Simulation summary

Calculations on Bi replacing Zn in ordered Mg₀.₆Zn₀.₄O (R-3m, No. 166) (1 in 14) with PET-MAD-S 1.6 (machine-learned potential) yield a substitutional energy of 3.88 eV. Calculations on Ba₂Sb (I4/mmm, No. 139) with PBE yield a ΔEf of -0.86 eV atom⁻¹. Calculations on the (010) surface plane of GeN₂OSi (Cc, No. 9) (8.4 Å film) with PBE+D3(BJ) yield a calculated min. direct gap of 2.412 eV. Calculations on the (010) surface plane of ordered Sb₂Se₀.₅Te₂.₅ (C2/m, No. 12) (4.2 Å film) with WC yield a conduction band minimum below the vacuum level of 3.70 eV. Calculations on the (110) surface plane of Al₂CuMn (P4/mmm, No. 123) (7.9 Å film) with PET-OMat-S (machine-learned potential) yield a surface energy σ of 1.50 J/m². Calculations on FePt2Ni (Pmmm) with PBE yield a total magnetic moment per atom of 1.06 μB per atom. Calculations on a neutral Mo antisite on the Ti site in MoN₂Ti (Pmm2, No. 25) (32-atom cell) with r2SCAN yield a density of states within about 0.4 eV of the Fermi energy of 0.177 states/eV per atom. Calculations on Sn3S2Se4 (C2/m) with PBE+D3(BJ) yield a ΔEf of -0.43 eV atom⁻¹. With r2SCAN, we obtain for ordered Si₀.₅Ge₀.₅ (P1, No. 1) a unit-cell parameter a of 3.921 Å, a cell parameter along the b axis of 6.795 Å and a length of lattice vector c of 10.38 Å. With PBE, we obtain for a neutral Si antisite on the Sn site (site 2 of 2) in C₂GeSi₂Sn (P3m1, No. 156) (36-atom cell) a density of states within about 0.4 eV of the Fermi energy of 0.132 states/eV per atom. Calculations on a neutral missing Se atom (site 2 of 5) in ordered MoSe₁.₂₅S₀.₇₅ (Cm, No. 8) (24-atom cell, from the pure elements) with r2SCAN (remark: doubtful: it includes the strain energy of another functional's geometry) yield a formation enthalpy of 2.71 eV. Calculations on S substituting for As in Al2PAs (R3m) (1 in 7) with MACE-MPA-0+D3(BJ) (machine-learned potential) yield a substitutional energy of -1.19 eV. Calculations on La replacing Ca in cubic Laves phase Al₂Ca (6.25% La) with PBE+D4 yield a density of states within about 0.4 eV of the Fermi energy of 0.527 states/eV per atom. Calculations on the (001) surface plane of diamond-cubic Ge (Fd-3m, No. 227) (8.6 Å film, hydrogen-capped) with HSE06 yield a calculated electronic band gap of 1.82 eV. Calculations on an atomically thin sheet of Sb₂Se₃ (Pnma, No. 62) (1 layer) with PBE+D3(BJ) yield a conduction band minimum below the vacuum level of 4.36 eV. As measured, Sb2Se3 (Pnma) has an electron affinity of 4.15 eV. Calculations on an atomically thin sheet of S₄SnZr (P2/m, No. 10) (1 layer) with HSE06 yield a calculated min. direct gap of 1.828 eV. Calculations on the (001) surface plane of scheelite LaNbO₄ (11.7 Å film) with PBE yield an ionization energy of 6.91 eV. Calculations on SeTeW (R3m, No. 160) with PET-OMat-S+D3(BJ) (machine-learned potential) yield an atomic volume of 22.1 Å3/atom. With PBEsol, we obtain for the (001) surface of MgO (Fm-3m) (12.6 Å film) a nearest-neighbor distance averaged over all atoms of 2.099 Å, a film thickness (nucleus to nucleus) of 10.58 Å and a minimum distance between any two atoms of 2.088 Å. With PET-OMat-S+D3(BJ) (machine-learned potential), we obtain for AlIn₂N₆Sc₃ (P2/m, No. 10) an atomic volume of 11.2 Å3/atom. With PBE, we obtain for S replacing C (site 4 of 4) in C₃Mo₂Ta (P-6m2, No. 187) (16.7% S) a density of states within about 0.4 eV of the Fermi energy of 0.205 states/eV per atom. With revPBE, we obtain for a neutral B interstitial in MoB4 (Immm) (25-atom cell, Mo-rich) (remark: doubtful: it includes the strain energy of another functional's geometry) a formation enthalpy of 3.11 eV. Calculations on an atomically thin sheet of PdPt₂S₅Se with PBE (remark: doubtful) yield an ionization energy of 6.27 eV. With PET-OMat-S (machine-learned potential), we obtain for Sb replacing S (site 2 of 3) in ordered SnS₁.₅Se₀.₅ (Imm2, No. 44) (1 in 12) a substitutional energy of 1.51 eV. With PBEsol, we obtain for a neutral missing B atom (site 4 of 5) in Al₃B₅N₈ (Cm, No. 8) (32-atom cell, from the pure elements) (remark: doubtful) a formation enthalpy of 7.20 eV. With r2SCAN, we obtain for the (010) surface of Nb2AsP (Imm2) (5.1 Å film) a surface energy σ of 2.65 J/m². With HSE06, we obtain for the (10-10) surface of Sn3SSe2 (P-3m1) (14.4 Å film) (remark: doubtful: the step to a band edge, which was taken from another method's bands, may not hold here) a calculated electronic band gap of 0.58 eV. With PBE0@PBE, we obtain for a sheet of WMoS4 (Pmma) (2 layers) a calculated electronic band gap of 2.53 eV. Measurements on WMoS4 (alloy, P63/mmc) find a band gap of 2.2 eV (1 layer, 300 K, scanning tunnelling spectroscopy). With PBE, we obtain for a neutral Ge antisite on the Si site (site 1 of 2) in ordered Ge₀.₂₅Si₀.₇₅O₂ (Cmmm, No. 65) (48-atom cell) a mean radial displacement of the defect's first coordination shell (positive outward) of 0.075 Å and a displacement d_max of the most displaced host atom of 0.083 Å. With LDA, we obtain for the (0001) surface plane of trigonal Te (P3₁21, No. 152) (6.0 Å film) a conduction band minimum below the vacuum level of 5.04 eV. Measurements on Te (hexagonal, P3121) find an electron affinity of 4.44 eV. With PET-OMat-S (machine-learned potential), we obtain for Bi replacing Si in AlSiSr (P-6m2, No. 187) (1 in 8) a substitutional energy of 0.80 eV. Calculations on the (10-10) surface of layered hexagonal AlN (P63/mmc) (8.6 Å film) with r2SCAN yield a conduction band minimum below the vacuum level of 2.55 eV. Experimentally, AlN (wurtzite, P63mc) has an electron affinity of 1.9 eV (298 K).